When monoclinic In3AlN4 (No. 12) is calculated with GFN1-xTB (tight binding), the volume is 13.4 Å³ per atom.
We ran PET-OMAD-S (machine-learned potential) on wurtzite MgO (P63mc) (remark: without LO-TO splitting) and found that its highest-frequency Γ mode without LO–TO splitting is 524 cm^-1. When MgO (rocksalt, Fm-3m) is measured, the highest zone-centre phonon is 396 cm⁻¹ (single crystal, 300 K, infrared spectroscopic ellipsometry).
We ran revPBE on NaNbO3 (R3m) (remark: without LO-TO splitting) and found that its highest-frequency Γ mode without LO–TO splitting is 604 cm^-1.
We ran DFT (PBEsol) on rhombohedral Sc2GaAlO6 (No. 146) (under 2.5 GPa) (remark: doubtful) and found that its effective mass of electrons is 0.81 mₑ.